{"compound": "CoIrSi4", "space_group": "P4/mmm", "system": "(101) surface, 12.8 Å film", "method": "PBE", "mean nearest-neighbour distance [Å]": 2.307, "vertical distance between the film's topmost and bottommost nuclei [Å]": 10.90, "smallest interatomic separation [Å]": 2.253}
{"compound": "In2TeSe", "space_group": "R3m", "method": "PET-OMAD-S+D3(BJ) (machine-learned potential)", "bulk modulus B [GPa]": 33}
{"compound": "FePO3", "space_group": "R3m", "system": "V_{Fe}^{0} center, 40-site supercell, all Δμ = 0 relative to the elemental phases", "method": "PBEsol", "formation energy E_f [eV]": 2.37}
{"compound": "anti-NiAs-type niobium nitride (10-10)", "system": "d_slab = 12.9 Å", "method": "optB86b-vdW", "density of states within about 0.2 eV of the Fermi energy [states/eV per atom]": 0.465}
{"compound": "Zn2SeTe", "space_group": "P3m1", "method": "PET-MAD-S 1.6 (machine-learned potential)", "average volume per atom [Å^3/atom]": 25.6}
{"compound": "C49 titanium disilicide", "system": "ε_biaxial = +1.5%, strain plane (010)", "method": "PBE", "density of states within about 0.4 eV of the Fermi energy [states/eV per atom]": 0.307}
{"compound": "Mg3Sn (0001)", "space_group": "P63/mmc", "system": "d_slab = 7.7 Å", "method": "r2SCAN", "remark": "doubtful", "density of states within about 0.2 eV of the Fermi energy [states/eV per atom]": 0.566}
{"compound": "Mg2CdO3", "space_group": "Immm", "system": "F substituting for O (site 1 of 2), 16.7% F", "method": "PBE", "computed largest energy gap near the Fermi level [eV]": 0.868, "computed energy of the lowest unoccupied state relative to the highest occupied state [eV]": 0.000}
{"compound": "β′-CuZn (110)", "system": "d_slab = 12.5 Å", "method": "MACE-MPA-0 (machine-learned potential)", "surface energy σ [J/m2]": 1.02}
{"compound": "MgZnO2", "space_group": "R3m", "system": "(11-20) surface, 4.9 Å film", "method": "PBE", "valence band maximum below the vacuum level [eV]": 5.54}
{"compound": "Ti3MoCo2 (110)", "space_group": "Fmm2", "system": "d_slab = 6.4 Å", "method": "PBE", "surface energy σ [J/m2]": 2.33}
{"compound": "SrCl2 (strontium chloride)", "space_group": "Pnnm", "system": "Br_{Cl} center, on 1 of 16 sublattice sites", "method": "PBEsol", "a [Å]": 6.661, "lattice constant b [Å]": 6.664, "c-axis lattice parameter [Å]": 4.458, "mean distance between the dopant and its 3 nearest neighbours [Å]": 3.006, "per-atom volume change ΔV/V_0 [%]": 1.184}
{"compound": "MgGeO2", "space_group": "Pnma", "system": "(001) surface, 5.0 Å film", "method": "LDA", "CBM depth below vacuum [eV]": 3.28}
{"compound": "Pb5S2Se2Te (11-20)", "space_group": "R-3m", "system": "d_slab = 6.5 Å", "method": "PBEsol", "surface energy σ [J/m2]": 0.57}
{"compound": "Al2InGa3AsN5", "space_group": "P3", "method": "PET-MAD-S 1.6 (machine-learned potential)", "longitudinal sound speed in the polycrystalline material [km/s]": 7.044, "speed of sound (shear waves, polycrystal) [km/s]": 3.958, "Debye temperature from elastic constants [K]": 555.7}
{"compound": "güggenite (MgCu2O3)", "system": "(100)-oriented surface, d_slab = 8.1 Å", "method": "revPBE+D3(BJ)", "magnetic moment [Bohr magnetons per atom]": 0.00}
{"compound": "SnWO5", "space_group": "Pm", "system": "vanadium incorporated on the W sublattice (site 1 of 2), on 1 of 4 sublattice sites", "method": "vdW-DF-cx", "remark": "doubtful: the moment doesn't fit the electron count, so bands are partly filled on this k-mesh", "total magnetic moment per cell [μ_B]": 0.803, "max. atomic spin moment m_s [μ_B]": 0.113}
{"compound": "Ga4AsP3", "space_group": "P-43m", "system": "V_{Ga}^{0} center, 32-site supercell, all Δμ = 0 relative to the elemental phases", "method": "MACE-MPA-0 (machine-learned potential)", "formation energy E_f [eV]": 2.62}
{"compound": "pyrite-type platinum diphosphide", "space_group": "Pa-3", "method": "r2SCAN", "average volume per atom [Å^3/atom]": 15.6, "observed": "volume = 15.40 Å³/atom (diffraction)"}
{"compound": "tetragonal titanium hydride", "method": "PBE", "remark": "doubtful: it includes the strain energy of another functional's geometry", "formation energy per atom [eV per atom]": -0.49, "observed": "formation enthalpy = -144 kJ/mol (the most negative of five values that differ by 15%)"}
{"compound": "AlBAs2 (11-20)", "space_group": "R3m", "system": "d_slab = 5.5 Å", "method": "r2SCAN", "valence band maximum below the vacuum level [eV]": 4.45}
{"compound": "Ti2NbMoAl12", "space_group": "Pmmm", "system": "Mo_{Al}^{0} center (site 6 of 6), 32-atom supercell", "method": "PBEsol", "average displacement of first-nearest-neighbor atoms away from the defect site [Å]": -0.033, "maximum host-atom displacement [Å]": 0.092}
{"compound": "YB4 (yttrium tetraboride)", "space_group": "P4/mbm", "system": "V_{B}^{0} center (site 1 of 3), 40-atom supercell", "method": "r2SCAN", "density of states within about 0.4 eV of the Fermi energy [states/eV per atom]": 0.164}
{"compound": "ferroelectric LiTaO3", "space_group": "R3c", "system": "(11-20) surface, 10.4 Å film", "method": "TPSS", "remark": "doubtful: it includes the strain energy of another functional's geometry", "surface energy σ [J/m2]": 1.22}